{"compound": "cuprite-type Ag2O", "system": "(111)-oriented surface, 8.2 Å thick film", "method": "MACE-MPA-0 (machine-learned potential)", "surface energy [J/m2]": 0.51}
{"compound": "In2GaN3", "space_group": "#156", "system": "cadmium-on-gallium substitution (site 1 of 2), 1 in every 6 substituted", "method": "PET-OMat-S (machine-learned potential)", "substitution energy [eV]": 2.02}
{"compound": "TiNbN2", "space_group": "#141", "method": "r²SCAN", "lattice constant a [Å]": 4.335, "lattice constant c [Å]": 8.651}
{"compound": "Pb2SnS3", "space_group": "#11", "method": "PBE", "lattice constant a [Å]": 7.306, "lattice constant b [Å]": 4.209, "lattice constant c [Å]": 10.32}
{"compound": "Nb2CN", "space_group": "R-3m", "system": "Ti substituting for Nb, 7.14% Ti", "method": "AM05", "density of states within about 0.4 eV of the Fermi level [states/eV per atom]": 0.332}
{"compound": "InGa2Al2As5", "space_group": "#8", "system": "(010)-oriented surface, 6.2 Å thick film", "method": "PBE", "mean distance to the nearest neighbour [Å]": 2.492, "distance between the film's outermost nuclei [Å]": 4.834, "shortest distance between two atoms [Å]": 2.447}
{"compound": "NbMoCN", "space_group": "#156", "method": "PBE", "lattice constant a [Å]": 2.967, "lattice constant c [Å]": 5.526}
{"compound": "Ta2NbGe6", "space_group": "C222", "system": "(001) surface, 13.6 Å film", "method": "PBEsol", "remark": "doubtful: it includes the strain energy of another functional's geometry", "surface energy [J/m2]": 2.08}
{"compound": "W3MoS8", "space_group": "#187", "system": "neutral hydrogen at an interstitial site, 48-atom host supercell", "method": "PBE+D3(BJ)", "largest shift of a host atom [Å]": 0.096}
{"compound": "CdSnS2", "space_group": "R3m", "system": "sheet, 3 layers", "method": "PBE0@PBE", "remark": "doubtful", "electron affinity [eV]": 5.18}
{"compound": "AlCu", "space_group": "R-3m", "system": "neutral Cu-on-Al antisite, 32-atom cell, Cu-rich", "method": "PET-OMat-S (machine-learned potential)", "formation energy [eV]": -0.29}
{"compound": "LiBiCl4", "space_group": "#12", "system": "free-standing 2D crystal, 2-layer slab", "method": "PBE+D3", "ionization energy [eV]": 7.21}
{"compound": "Lu2In3N5", "space_group": "#71", "system": "(001)-oriented surface, 8.3 Å thick film", "method": "optB88-vdW", "work function [eV]": 4.77}
{"compound": "Ge3Si5", "space_group": "#8", "system": "neutral vacant germanium site (site 3 of 3), 32-atom cell, Ge-rich growth conditions", "method": "SevenNet-l3i5 (machine-learned potential)", "formation energy [eV]": 2.29}
{"compound": "alpha-AgF2", "measured": "volume 13.59 Å³/atom (diffraction)", "method": "LDA", "volume [Å³/atom]": 13.0}
{"compound": "GdInN2", "space_group": "#166", "system": "(11-20)-oriented surface, 3.5 Å thick film", "method": "HSE06+D3(BJ)", "theoretical band gap [eV]": 1.01}